With r²SCAN+rVV10, we obtain for CrCu2S8Ti3 in R-3m (remark: not the ground state) a mean density of states in a window of roughly ±0.4 eV centred on EF of 0.367 states/eV per atom and a maximum spin magnetic moment on a single atom of 2.784 μB.
Calculations on a gallium dopant on a tin site (Ga_{Sn}) in Hf6MnSn2 in P-62m (1 in every 6 substituted) with hybrid DFT (HSE06) yield a mean density of states in a window of roughly ±0.4 eV centred on EF of 0.619 states/eV per atom.
Calculations on a tantalum dopant on a titanium site (Ta_{Ti}) (site 3 of 3) in C5HfNbTi3 in R3m (1 in every 12 substituted) with hybrid DFT (HSE06) yield a mean density of states in a window of roughly ±0.4 eV centred on EF of 0.178 states/eV per atom.
Calculations on GaPtSc in P31m with r²SCAN+D3(BJ)-ATM+SOC yield a mean density of states in a window of roughly ±0.4 eV centred on EF of 0.525 states/eV per atom.
Calculations on an iron dopant on a copper site (Fe_{Cu}) in CuGeSr in P-6m2 (1 in every 8 substituted) with DFT-LDA (remark: doubtful) yield a mean density of states in a window of roughly ±0.4 eV centred on EF of 0.622 states/eV per atom.
With BEEF-vdW, we obtain for a lithium dopant on a hafnium site (Li_{Hf}) (4-fold site) in Ge2Hf3 in P4/mbm (1 in every 18 substituted) a mean density of states in a window of roughly ±0.4 eV centred on EF of 0.591 states/eV per atom.
With hybrid DFT (HSE06), we obtain for a neutral Cu vacancy in CuRh2O4 in Fd-3m (28-atom cell) a mean density of states in a window of roughly ±0.4 eV centred on EF of 0.115 states/eV per atom, a spin polarisation of the electronic states near the Fermi level of -72.99 %, a total spin moment ms of the cell of 5 μB and a maximum spin magnetic moment on a single atom of 0.745 μB.
With r²SCAN+SOC, we obtain for BiCuPd6 in P4/mmm a mean density of states in a window of roughly ±0.4 eV centred on EF of 0.852 states/eV per atom.
With DFT (r2SCAN), we obtain for a tin dopant on a gallium site (Sn_{Ga}) in GaTaV2 in P4/mmm (12.5% Sn-doped) a mean density of states in a window of roughly ±0.4 eV centred on EF of 0.809 states/eV per atom.
Calculations on Co2FeSi in Fm-3m with DFT-LDA yield a mean density of states in a window of roughly ±0.4 eV centred on EF of 1.238 states/eV per atom, a spin polarisation of the electronic states near the Fermi level of -64.97 % and a maximum spin magnetic moment on a single atom of 2.461 μB. Experimentally, it has an ordered moment of 2.6 μB (L2_1 full Heusler, for Fe, 300 K, XMCD at L2).
Calculations on neutral interstitial bismuth (Bi_{i}) in BiZr8 in I4/mmm (supercell of 27 atoms) with TASK yield a mean density of states in a window of roughly ±0.4 eV centred on EF of 0.905 states/eV per atom.
With AM05, we obtain for Ag5Al in P4/mmm a mean density of states in a window of roughly ±0.4 eV centred on EF of 0.278 states/eV per atom.
With DFT (r2SCAN), we obtain for Cu substituting for Ge (site 2 of 3) in La2Pd3ZnGe4 in C222 (1 in 12) a mean density of states in a window of roughly ±0.4 eV centred on EF of 0.400 states/eV per atom.
With hybrid DFT (HSE06), we obtain for a neutral copper monovacancy (V_{Cu}) (site 3 of 5) in AgCu8NiPt2 in P2/m (supercell of 24 atoms) a mean density of states in a window of roughly ±0.4 eV centred on EF of 0.285 states/eV per atom.
Calculations on UCuSb2 in P4/nmm with DFT (PBEsol) yield a mean density of states in a window of roughly ±0.4 eV centred on EF of 1.704 states/eV per atom, a spin polarisation of the electronic states near the Fermi level of 78.82 % and a maximum spin magnetic moment on a single atom of 2.104 μB.
With DFT-LDA, we obtain for Hf2Nb2TaTi3C8 in P1 a mean density of states in a window of roughly ±0.4 eV centred on EF of 0.274 states/eV per atom.
With DFT (r2SCAN), we obtain for a neutral P interstitial in PdMoP2 in P63/mmc (32-atom cell) a mean density of states in a window of roughly ±0.4 eV centred on EF of 0.321 states/eV per atom.
With DFT (r2SCAN), we obtain for Cd substituting for Ag (site 2 of 2) in Mg4Ag3Ga in P4/mmm (1 in 12) (remark: doubtful) a mean density of states in a window of roughly ±0.4 eV centred on EF of 0.269 states/eV per atom.
Calculations on a neutral copper monovacancy (V_{Cu}) in AlCuTi2 in Pmmm (supercell of 32 atoms) with DFT (r2SCAN) yield a mean density of states in a window of roughly ±0.4 eV centred on EF of 0.874 states/eV per atom.
Calculations on a manganese dopant on a molybdenum site (Mn_{Mo}) in MoV6W in Amm2 (1 in every 4 substituted) with DFT (PBEsol) yield a mean density of states in a window of roughly ±0.4 eV centred on EF of 1.219 states/eV per atom.
Calculations on C3Ge5Si5Sn3 in Pm with hybrid DFT (HSE06) yield a mean density of states in a window of roughly ±0.4 eV centred on EF of 0.051 states/eV per atom.
With r²SCAN+rVV10, we obtain for neutral manganese on the vanadium site (Mn_{V}) (next to 1 Cr, 4 Mn and 9 V) in CrMnV4 in P4/mmm (supercell of 24 atoms) a mean density of states in a window of roughly ±0.4 eV centred on EF of 0.790 states/eV per atom.
With HISS, we obtain for CaCuSn in P4/nmm a mean density of states in a window of roughly ±0.4 eV centred on EF of 0.376 states/eV per atom.
Calculations on an iridium dopant on a niobium site (Ir_{Nb}) in A15 AlNb3 (1 in every 24 substituted) with hybrid DFT (HSE06) yield a mean density of states in a window of roughly ±0.4 eV centred on EF of 0.811 states/eV per atom.